Task: estimate the r2SCAN result for LaIr2 [Fd-3m] (lattice fixed to that of NdIr2) (remark: without LO-TO splitting).
Answer: top zone-centre optical mode 210 cm⁻¹

Q: What does PET-OMat-S (machine-learned potential) give for BaMgZrSe4 [P4/nbm] ((001) biaxial strain, ε = +0.8%) (remark: without LO-TO splitting)?
A: The top zone-centre optical mode is 323 cm⁻¹.

Q: What does PBEsol give for La2O [P63mc] (remark: without LO-TO splitting)?
A: The top zone-centre optical mode is 263 cm⁻¹.

Q: What does GAM give for ZrGeO4 (zirconium orthogermanate) [Cmmm] ((001) plane strained biaxially by +3%, remaining dimensions unchanged) (remark: without LO-TO splitting)?
A: The top zone-centre optical mode is 677 cm⁻¹.
In experiments on unstrained ZrGeO4 (I41/a), the highest zone-centre phonon is 802 cm⁻¹ (powder, Raman spectroscopy).

Task: estimate the HSE06 result for L12 Ni3Ge (+0.8% [111] uniaxial strain) (remark: without LO-TO splitting).
Answer: top zone-centre optical mode 299 cm⁻¹

Task: estimate the SevenNet-l3i5 (machine-learned potential) result for Cu2SiS3 [Cmc21] (-2% biaxial strain in the (001) plane) (remark: without LO-TO splitting).
Answer: top zone-centre optical mode 535 cm⁻¹

Task: estimate the PBEsol result for NiGe [P213] (remark: without LO-TO splitting).
Answer: top zone-centre optical mode 246 cm⁻¹

Task: estimate the PBEsol result for Cd2Sn2PAs3 [C2] (remark: without LO-TO splitting).
Answer: top zone-centre optical mode 314 cm⁻¹

Q: What does r2SCAN give for Be2SnGeAs4 [I-4] ((001) plane strained biaxially by +2%, remaining dimensions unchanged) (remark: without LO-TO splitting)?
A: The top zone-centre optical mode is 505 cm⁻¹.

Q: What does PBEsol give for Lu2MoO6 [I-42m] (remark: without LO-TO splitting)?
A: The top zone-centre optical mode is 947 cm⁻¹.

Task: estimate the PET-OMAD-S (machine-learned potential) result for InGa6As5Sb2 [Imm2] ((001) biaxial strain, ε = -1%) (remark: without LO-TO splitting).
Answer: top zone-centre optical mode 259 cm⁻¹

Task: estimate the HSE06 result for V2Sn [I4/mmm] (remark: without LO-TO splitting).
Answer: top zone-centre optical mode 275 cm⁻¹